First-principles data

Calculations on Ga2(SeO4)3 (R-3) with r2SCAN yield a shear modulus G of 34 GPa and a tensile modulus of 85 GPa.

With r2SCAN, we obtain for a (100)-oriented ThV26 surface (Im-3m) a specific surface energy of 2.26 J/m².

With RPBE, we obtain for In3GaBi4 (P-43m) (remark: relaxed again to a volume 13% larger than its try's) a ΔE_ads(CO) at the RPBE level of -0.02 eV, a ΔE_ads(COOH) at the RPBE level of -0.02 eV and a ΔE_CO* − ΔE_COOH* calculated with RPBE of -0.01 eV.

Calculations on Li2Ba2Mg2Al2GeSiN8 (P1) with PBEsol ΔSCF, scaled to measurement yield an estimated position of the lowest-energy 4f–5d absorption of trivalent cerium of 2.36 eV.